Computed values

| compound | space group | case | experiment | functional | remark | result |
|---|---|---|---|---|---|---|
| tetragonal In2Ga2PSb3 | P-4m2, tetragonal | - | - | r2SCAN meta-GGA | - | density ρ 5.375 g/cm³; mean NN distance 2.637 Å; cell parameter a 4.367 Å; length of lattice vector c 12.40 Å; mean bond length between the Ga site and its 4 nearest neighbours 2.660 Å |
| rhombohedral Co2AgSb4 | R-3m, rhombohedral | - | - | DFT (PBEsol) | - | K0 105 GPa |
| NaFeF3 | Cmcm | - | a = 3.138, b = 10.209, c = 7.459 Å (300 K, diffraction, on the paper's own axes) | DFT (PBEsol) | - | cell parameter a 2.933 Å; b-axis lattice constant 10.46 Å; length of lattice vector c 7.457 Å; density ρ 3.945 g/cm³; mean NN distance 2.107 Å; min. Fe–1NN distance 2.025 Å |
| tetragonal CsAgCdSe2 | I-4m2, tetragonal | with the lattice vectors of CsAgCdTe2 | - | r2SCAN meta-GGA | - | strong-absorption onset (α = 10 μm⁻¹) 2.975 eV; spectral reflectance at 589 nm 19.31 %; refractive index at a wavelength of 589 nm 2.522; 589 nm extinction coefficient 0.312; refractive index at a wavelength of 193 nm 1.855; 193 nm extinction coefficient 1.823 |
| tetragonal silver bismuth telluride | P4/mmm, tetragonal | - | - | vdW-DF3-opt2 | - | DOS near EF (about ±0.4 eV) 0.460 states/eV per atom |
| monoclinic LuNiF5 | C2/c, monoclinic | - | - | HSE06 hybrid DFT | - | net magnetization 0.3 μ_B/atom |
| hexagonal Mn3Co | P63/mmc, hexagonal | pressure: 2 GPa | - | SevenNet-l3i5 (machine-learned potential) | - | K0 353 GPa |
| monoclinic sodium octafluorotantalate | C2/c, monoclinic | +2% (100) biaxial strain | - | GW (G₀W₀@PBE) | - | computed VBM–CBM gap 9.0 eV |
| tetragonal FeAgO4 | I-4, tetragonal | under biaxial strain of +1.6% in the (100) plane, other dimensions fixed | - | DFT (PBEsol) | - | DOS near EF (about ±0.2 eV) 0.566 states/eV per atom; spin polarisation near the Fermi level 81.54 %; largest atomic spin magnetic moment 0.710 μ_B; strain energy per atom 1.251 meV per atom; average in-plane stress (tensile positive) 0.802 GPa |
| monoclinic ordered Sn0.5Si2.5N4 | Pm, monoclinic | - | - | r2SCAN meta-GGA | - | electron effective mass 0.53 mₑ |
| tetragonal ZrNi2Si2 | I4/mmm, tetragonal | +2% (100) biaxial strain | - | DFT-LDA | - | DOS near EF (about ±0.2 eV) 0.616 states/eV per atom |
| rhombohedral platinum | R-3m, rhombohedral | -2% (0001) biaxial strain | - | DFT (PBEsol) | - | DOS near EF (about ±0.2 eV) 1.596 states/eV per atom; ⟨vF⟩ 4.132 10⁵ m/s; strain energy per atom 17.25 meV per atom; average in-plane stress (tensile positive) -10.22 GPa |
| tetragonal NiAu4 | I4/mmm, tetragonal | - | - | r2SCAN meta-GGA | - | density ρ 17.48 g/cm³; mean NN distance 2.739 Å; cell parameter a 2.937 Å; length of lattice vector c 18.66 Å; mean bond length between the Ni site and its 12 nearest neighbours 2.732 Å |
| triclinic C8H12O4 | P-1, triclinic | pressure: 2 GPa | - | r²SCAN+D3(BJ) | - | cell parameter a 5.507 Å; b-axis lattice constant 5.733 Å; length of lattice vector c 6.015 Å; density ρ 1.646 g/cm³; mean NN distance 1.117 Å; min. O–1NN distance 0.973 Å |
| hexagonal potassium ytterbium diselenide | P63/mmc, hexagonal | - | - | DFT (PBEsol) | - | θD from elastic constants 235.3 K |
| tetragonal Ta5Cr4Ni | P4/mmm, tetragonal | - | - | HSE06 hybrid DFT | - | DOS near EF (about ±0.2 eV) 0.572 states/eV per atom |
| monoclinic Ca2MnS3 | C2/m, monoclinic | pressure: 6 GPa | - | vdW-DF | - | net magnetization 0.0 μ_B/atom |
| cubic ZrCo5 | F-43m, cubic | under uniaxial strain of -3.6% in the [111] direction, other dimensions fixed | - | DFT (PBEsol) | - | strain energy per atom 17.96 meV per atom; σ (uniaxial, tension positive) -13.47 GPa |
| tetragonal Ta5V3 | P4/mmm, tetragonal | - | - | r²SCAN-L | - | DOS near EF (about ±0.2 eV) 1.651 states/eV per atom |
| HfTa4MoSi4 | P4/m | - | - | DFT (PBEsol) | - | DOS near EF (about ±0.2 eV) 0.588 states/eV per atom |
| L12 Ni3Ge | - | - | - | r2SCAN meta-GGA | - | average volume per atom 11 Å3/atom |
| hexagonal Pd2AgCu2In | P-6m2, hexagonal | pressure: 16 GPa | - | HSE06 hybrid DFT | - | computed VBM–CBM gap 0.0 eV |
| tetragonal TiPd | P4/mmm, tetragonal | - | TiPd (Pm-3m): volume 16.08 Å³/atom (diffraction) | DFT (PBEsol) | - | average volume per atom 15 Å3/atom |
| BaZnSb2 | P4/nmm | +2.4% biaxial strain in the (001) plane | - | r²SCAN+SOC | - | average volume per atom 31 Å3/atom |
| φ-AgIn2 | - | +1.5% [001] uniaxial strain | unstrained AgIn2 (I4/mcm): volume 22.17 Å³/atom (diffraction) | DFT-LDA | - | average volume per atom 21 Å3/atom |
| trigonal In4B2N3As3 | P3m1, trigonal | - | - | MACE-MPA-0 (machine-learned potential) | doubtful: it relaxed to a cell whose proportions differ from the given one's by over 8%; without LO-TO splitting | top zone-centre optical mode 691 cm-1 |
| tetragonal Nb5RuGe2 | P-4m2, tetragonal | - | - | HSE06 hybrid DFT | - | DOS near EF (about ±0.2 eV) 0.318 states/eV per atom |
| orthorhombic CaLaAuSSe2 | Cmcm, orthorhombic | - | - | r2SCAN meta-GGA | - | electron effective mass 0.26 mₑ |
| cubic FeTi2S4 | F-43m, cubic | under biaxial strain of +3% in the (111) plane, other dimensions fixed | - | PET-OMat-S (machine-learned potential) | - | strain energy per atom 16.43 meV per atom; average in-plane stress (tensile positive) 4.741 GPa |
| tetragonal YPd2Ge2 | P4/nmm, tetragonal | - | - | PET-OMat-S (machine-learned potential) | - | K0 110 GPa |
| tetragonal Hf5Cd4Al | P4/mmm, tetragonal | +1% (001) biaxial strain | - | DFT (PBEsol) | - | average volume per atom 20 Å3/atom |
| Li4Pb2S5O | Cm | - | - | DFT (PBEsol) | - | computed VBM–CBM gap 0.3 eV |